formula; symmetry; case; method; remark; result; experimental value
HfZrIr2Co2Pb2; P-4m2; -; DFT (r2SCAN); doubtful: it relaxed to a cell whose proportions differ from the given one's by over 8%; average volume per atom 17.2 Å³ per atom; -
B5N4Sb; Imm2; -; DFT (r2SCAN); -; average volume per atom 8.1 Å³ per atom; -
MnFe4Ni15; P4/mmm; -; MEAM (force field); -; average volume per atom 11.2 Å³ per atom; -
ScIrRuB2; I-4m2; -; RPA@r2SCAN; -; formation energy from the elements -0.57 eV/atom; -
PbLaPSe; R3m; -; hybrid DFT (HSE06); -; "computed minimum direct band gap 1.780 eV; hole effective mass (harmonic mean over directions) 0.243 mₑ"; -
Ni7Ge; Fm-3m; -; DFT (r2SCAN); -; average volume per atom 10.8 Å³ per atom; -
Hf4NbC5; I4/m; -; HISS; -; density of electronic states g(E) within roughly 0.2 eV on either side of the Fermi level 0.131 states/eV per atom; -
PuCoC2; Amm2; biaxial ε∥ = +0.75%, (001) plane; DFT (PBEsol); -; "density of electronic states g(E) within roughly 0.2 eV on either side of the Fermi level 1.781 states/eV per atom; mean Fermi velocity ⟨vF⟩ 0.806 10⁵ m/s; spin polarisation in the vicinity of the Fermi level 87.17 %; maximum spin magnetic moment on a single atom 4.354 Bohr magnetons; strain energy per atom 1.085 meV/atom; ⟨σ∥⟩ (tension positive) 1.946 GPa"; -
ScNiAl2; Cmcm; -; DFT (r2SCAN); -; distance from nickel to the furthest atom in its first coordination sphere 2.916 Å; -
Mo3Pd; Pm-3n; -; DFT-LDA; -; computed band gap 0.00 eV; -
InS; I4/mmm; -; TM; -; average volume per atom 21.8 Å³ per atom; InS (Pnnm): volume = 23.29 Å³/atom (diffraction)
Co3Ga; Pm-3m; biaxial ε∥ = +1%, (001) plane; DFT (PBEsol); -; "density of electronic states g(E) within roughly 0.2 eV on either side of the Fermi level 1.605 states/eV per atom; mean Fermi velocity ⟨vF⟩ 1.483 10⁵ m/s; spin polarisation in the vicinity of the Fermi level -83.69 %; maximum spin magnetic moment on a single atom 1.402 Bohr magnetons; MAE per atom (> 0 for easy axis) -0.002 meV/atom; uniaxial magnetocrystalline anisotropy constant Ku (positive for easy axis) -0.030 MJ/m³"; -